DFT results

Br$_{12}$Cs$_{4}$InNb in R$\bar{3}$m, no. 166 by SevenNet-l3i5 (machine-learned potential) → mean atomic volume 40.7 A^3/atom
InPS$_{4}$ in I$\bar{4}$, no. 82, (100) biaxial strain, ε = +1.5% by DFT (r2SCAN) → mean atomic volume 25.5 A^3/atom; vs observed: unstrained InPS4 (I-4): volume 23.87 Å³/atom (diffraction)
CoCuNi in P3m1, no. 156, uniaxially strained by -0.8% along [11$\bar{2}$0] by EAM (force field) → mean atomic volume 11.2 A^3/atom
Cr2SiP4 in Pnma by DFT-PBE → mean atomic volume 13.3 A^3/atom
ordered MgS$_{0.5}$Te$_{0.5}$ in P3m1, no. 156 by PET-OMat-S (machine-learned potential) → mean atomic volume 28.3 A^3/atom
RuCoPtSi6 in P3m1 by PET-MAD-S 1.6 (machine-learned potential) → mean atomic volume 14.4 A^3/atom
ordered GaP$_{0.5}$Sb$_{0.5}$ in R3m, no. 160 by DFT-PBE → mean atomic volume 25.3 A^3/atom
cubic germanium(II) telluride by DFT (LDA) → mean atomic volume 25.2 A^3/atom; vs observed: volume 26.81 Å³/atom (diffraction)
YAlBN3 in P3m1 by r2SCAN+rVV10 → mean atomic volume 11.2 A^3/atom
Al$_{2}$GaInO$_{6}$ in Cm, no. 8, (010) biaxial strain, ε = -1.5% by DFT (LDA) → mean atomic volume 10.3 A^3/atom
ordered AlAs$_{0.5}$Sb$_{0.5}$ in P$\bar{4}$m2, no. 115 by DFT-PBE → mean atomic volume 26.7 A^3/atom
NiAs-type titanium monoantimonide, uniaxially strained by +1% along [0001] by PET-OMat-S (machine-learned potential) → mean atomic volume 22.4 A^3/atom; vs observed: unstrained TiSb (P63/mmc): volume 22.91 Å³/atom (diffraction)
Zn4ZrSb2As2 in P4/mmm, -3% biaxial strain in the (001) plane by DFT (r2SCAN) → mean atomic volume 21.6 A^3/atom
In$_{3}$O$_{6}$Sc in R3, no. 146, uniaxially strained by +2% along [11$\bar{2}$0] by DFT (LDA) → mean atomic volume 12.2 A^3/atom
MoNb$_{2}$W$_{2}$ in C2/m, no. 12, (001) biaxial strain, ε = -2% by DFT-PBEsol → mean atomic volume 16.0 A^3/atom
Mg2Cd3Zn3O8 in P3m1, -1.2% uniaxial strain along [0001] by DFT (LDA) → mean atomic volume 13.0 A^3/atom
Ga$_{2}$InN$_{2}$Sb in Imm2, no. 44 by DFT-PBEsol → mean atomic volume 16.9 A^3/atom
rhombohedral graphite (carbon) in R$\bar{3}$m, no. 166 by DFT (LDA) (remark: doubtful: the pseudopotential, basis or grid may have caused an error) → mean atomic volume 8.4 A^3/atom; vs observed: volume 8.74 Å³/atom (diffraction)
AlLaNbO$_{6}$Pb in F$\bar{4}$3m, no. 216 by DFT-PBE → mean atomic volume 12.3 A^3/atom
B$_{6}$N$_{5}$P in Cm, no. 8 by DFT (r2SCAN) → mean atomic volume 6.8 A^3/atom
H$_{2}$INNa$_{2}$ in Pm, no. 6 by DFT-PBEsol → mean atomic volume 16.7 A^3/atom
B2 ruthenium monoaluminide, uniaxially strained by +1.2% along [110] by DFT-PBEsol → mean atomic volume 13.4 A^3/atom; vs observed: unstrained RuAl (Pm-3m): volume 13.39 Å³/atom (diffraction)
HfO$_{8}$TiZr$_{2}$ in P$\bar{4}$2m, no. 111, uniaxially strained by +0.75% along [001] by DFT-PBEsol → mean atomic volume 10.7 A^3/atom
As$_{4}$CdGeP$_{2}$ in P$\bar{6}$m2, no. 187 by DFT-PBE → mean atomic volume 19.8 A^3/atom
MgCdSe2 in I-42d by PET-OMAD-S+D3(BJ) (machine-learned potential) → mean atomic volume 26.2 A^3/atom
zinc-blende CdS in F-43m by PBE+D3 → mean atomic volume 24.8 A^3/atom; vs observed: volume 24.81 Å³/atom (diffraction)
Li$_{2}$NbO$_{6}$Ta in R$\bar{3}$, no. 148, uniaxially strained by +3% along [11$\bar{2}$0] by DFT-PBEsol → mean atomic volume 10.8 A^3/atom
GaO$_{3}$Sc in R3c, no. 161 by PET-OMAD-S (machine-learned potential) → mean atomic volume 10.6 A^3/atom
Au$_{3}$CuNi$_{2}$Sn$_{2}$ in Amm2, no. 38, uniaxially strained by -3.6% along [100] by DFT (r2SCAN) → mean atomic volume 16.7 A^3/atom
BaSrHfSnO6 in F-43m by DFT-PBEsol → mean atomic volume 13.9 A^3/atom
ScTaO4 in Cmc21, at 6 GPa by DFT-PBEsol → mean atomic volume 11.9 A^3/atom
Al$_{2}$BiLaO$_{6}$ in P4$_{2}$/mcm, no. 132 by DFT-PBE → mean atomic volume 11.1 A^3/atom